formula	symmetry	system	method	result	experiment
hcp Cu (0001) surface	-	8.3 Å slab	EAM (force field)	surface energy γ 1.2 J m-2	Cu (Fm-3m): mean surface energy = 1.73 J/m²
Na6Cl5Br	P2/m, no. 10	neutral missing Na atom (site 3 of 4), 24-atom supercell, referenced to the pure elements	SevenNet-0 (machine-learned potential)	defect formation enthalpy ΔHf 3.5 eV	-
In4CuAg	-	slab cut parallel to the (100) plane, ~10 Å thick	r²SCAN	electron work function 4.1 eV	-
ferroelectric TaLiO3	-	Pb incorporated on the Li sublattice, 1 of 8 replaced	PBEsol	substitutional energy 4.6 eV	-
SnGe2O6	C2	-	HSE06+D3(BJ)	computed largest eigenvalue gap in the neighborhood of the Fermi level 4.549 eV; computed gap between the highest occupied and lowest unoccupied levels 4.549 eV	-
zinc-blende AlP	F-43m, no. 216	-	vdW-DF-C09	volume 21 A^3/atom	-
defect chalcopyrite Ga2CdSe4	I-4, no. 82	-	PBE	computed energy band gap 1.3 eV	band gap = 2.47 eV (powder, 295 K, diffuse reflectance)
HfSeTe	P3m1, no. 156	isolated sheet, layer count 1	LDA	electron work function 5.0 eV	-